Calculated properties

| Formula | Space group | Case | experimental value | Functional | Remark | Result |
|---|---|---|---|---|---|---|
| SnThK2S4 | P2/m | - | - | PET-MAD-S 1.6+D3(BJ) (machine-learned potential) | - | elastic Debye temperature θD 276.3 K |
| CsCaSbBr6 | P312 | - | - | PBEsol | - | elastic constant C33 9.99 GPa; elastic constant C44 4.87 GPa; VRH Poisson's ratio 0.346; longitudinal acoustic velocity (polycrystalline average) 2.138 km/s; transverse sound velocity vt of the polycrystalline aggregate 1.037 km/s; elastic Debye temperature θD 100.4 K |
| monteponite (CdO) | - | +1.2% biaxial strain in the (001) plane | unstrained CdO (Fm-3m): volume = 12.95 Å³/atom (diffraction) | MS-B86bl | - | volume 14 A^3/atom |
| Al4P2AsSb | P3m1 | - | - | r²SCANh | - | calculated energy band gap 1.2 eV |
| CdBeO2 | I-42d | at 12 GPa | - | evGW0@r²SCAN | - | calculated energy band gap 3.5 eV |
| Sn3CuSr | I4mm | - | - | PBEsol | - | calculated energy band gap 0.0 eV |
| Cu3Ir2Pt | P-6m2 | on the lattice of PtNi2Cu3 | - | PBEsol | without LO-TO splitting | highest optical phonon frequency at Γ 310 cm⁻¹ |
| Hf2MoN | Immm | - | - | rVV10 | - | DOS within ~0.2 eV of EF 0.664 states/eV per atom; mean Fermi speed 2.956 10⁵ m/s |
| InAgAu4 | C2/m | - | - | r2SCAN | without LO-TO splitting | highest optical phonon frequency at Γ 149 cm⁻¹ |
| VCsOCl4 | C2 | - | - | WC | - | calculated energy band gap 1.2 eV |
| Zr2Ni4ZnAl | P-3m1 | - | - | LDA | - | DOS within ~0.2 eV of EF 0.695 states/eV per atom |
| rock-salt WC | - | - | - | r2SCAN | doubtful | mean Fermi speed 7.622 10⁵ m/s |
| stannite HgCu2GeS4 | - | - | - | r2SCAN | - | ΔEf -0.4 eV/atom |
| 2H-WSe2 | - | - | thermal conductivity = 2.45 W/(m K) (along c, 295 K, time-domain thermoreflectance) | r²SCAN+D3(BJ) | doubtful: two programs disagree under rVV10 | c-axis component of the lattice thermal conductivity tensor at 300 K 3.095 W/(m K) |
| BaSrLaRuO6 | R3 | - | - | PBEsol | not the ground state | volume 15 A^3/atom |
| GaAl2B2N5 | Cm | - | - | PBEsol | without LO-TO splitting | highest optical phonon frequency at Γ 992 cm⁻¹ |